We ran GGA-PBEsol on AgZr4InC2 [P-6m2] and found that its room-temperature resistivity is 51.1 uOhm cm. We ran HSE06 hybrid DFT on La6P4SeS [C2/m] and found that its electronic DOS in a window of about ±0.4 eV centered on the Fermi energy is 0.240 states/eV per atom and its ΔE_mix vs. P-3m1 La3P2S and P-3m1 La3P2Se is 2.668 meV/atom. When RbAgH3 [I4/mmm, tetragonal] is calculated with r2SCAN meta-GGA, the directionally averaged hole effective mass (harmonic mean) is 0.350 mₑ, the GH is 10.64 GPa, the Hill-averaged Young's modulus is 26.05 GPa, the elastic stiffness coefficient c11 is 31.68 GPa and the elastic stiffness coefficient c12 is 0.55 GPa. We ran SCAN+rVV10 on BaCdO2 [Pnma, orthorhombic] and found that its calculated smallest valence-to-conduction band gap at the same k-point is 1.431 eV. When LaAuCdSb2 [P3m1, trigonal] (same cell size and shape as LaAuZnSb2) is calculated with GGA-PBEsol (remark: without LO-TO splitting), the highest Γ-point phonon frequency is 173 cm-1. We ran DFT-LDA on CsRbCa2As2 [P4mm, tetragonal] and found that its effective mass of electrons is 0.22 mₑ. We ran r2SCAN meta-GGA on Ir2PdGe3 [P4/mmm, tetragonal] and found that its formation energy is 0.02 eV per atom. When AlRuGa [Pmmm, orthorhombic] is calculated with SOGGA, the electronic DOS in a window of about ±0.2 eV centered on the Fermi energy is 0.360 states/eV per atom, the average band velocity magnitude at EF is 8.182 10⁵ m/s, the GH is 77.02 GPa, the Hill-averaged Young's modulus is 197.0 GPa, the direction-averaged Drude plasma frequency is 6.558 eV and the (ρλ)_avg over directions is 10.04 10⁻¹⁶ Ω m². When Hf6Mo2WPd3 [Cmmm, orthorhombic] is calculated with DFT-LDA, the electronic DOS in a window of about ±0.4 eV centered on the Fermi energy is 0.697 states/eV per atom. When LaCu3Al2 [P6/mmm, hexagonal] is calculated with PET-OMat-S (machine-learned potential) (remark: without LO-TO splitting), the highest Γ-point phonon frequency is 303 cm-1. When low quartz (silica) (+2% equibiaxial strain in (0001), other strain components zero) is calculated with DD-PBE0, the calculated smallest valence-to-conduction band gap at the same k-point is 10.61 eV. When unstrained SiO2 (P42/mnm) is measured, the optical gap is 8.75 eV (single crystal, 290 K, optical absorption threshold). We ran HSE06 hybrid DFT on V2AgGa [P4/mmm, tetragonal] and found that its electronic DOS in a window of about ±0.2 eV centered on the Fermi energy is 0.685 states/eV per atom and its average band velocity magnitude at EF is 4.290 10⁵ m/s. When Hf4NbMoC6 [C2/m, monoclinic] is calculated with BEEF-vdW, the volume is 11.9 Å3/atom. When BaPdSi3 [I4mm, tetragonal] is calculated with AM05, the volume is 19.4 Å3/atom. We ran DFT-LDA on PbCd2SeTe2 [Cm, monoclinic] (+1.5% axial strain in the [010] direction) and found that its calculated band gap Eg is 1.08 eV. We ran HSE12 on FeCoAl2 [Fm-3m, cubic] (at 5 gigapascals) and found that its calculated band gap Eg is 0.00 eV. When Cd5ZnS4Se2 [Cm, monoclinic] is calculated with PET-OMat-S (machine-learned potential), the incompressibility is 51 GPa. We ran HSE06 hybrid DFT on Pt2PdSn [P4/mmm] and found that its formation energy is -0.61 eV per atom. When La2GaSi3 [Pmm2, orthorhombic] is calculated with HISS+SOC, the volume is 21.8 Å3/atom. We ran SevenNet-l3i5 (machine-learned potential) on InGa4N5 [I-4m2] and found that its elastic stiffness coefficient c44 is 112.0 GPa, its Voigt-Reuss-Hill Poisson ratio ν_VRH is 0.291, its HV (empirical estimate) is 11.93 GPa, its longitudinal wave velocity of the polycrystalline aggregate is 6.619 km/s, its isotropic aggregate VS is 3.591 km/s and its ΘD (elastic) is 513.1 K. When BaRaPd2O6 [P3m1] is calculated with r2SCAN+D3(BJ), the effective mass of electrons is 1.35 mₑ. When In2Ga3P3Te2Se [Pmm2, orthorhombic] is calculated with MACE-MPA-0 (machine-learned potential), the volume is 26.6 Å3/atom. We ran PET-MAD-S 1.6 (machine-learned potential) on PbMg3SeTe3 [P3m1, trigonal] and found that its formation energy is -0.95 eV per atom. When Mg2CdZnSe4 [Pmm2, orthorhombic] is calculated with PET-MAD-S 1.6 (machine-learned potential), the incompressibility is 51 GPa.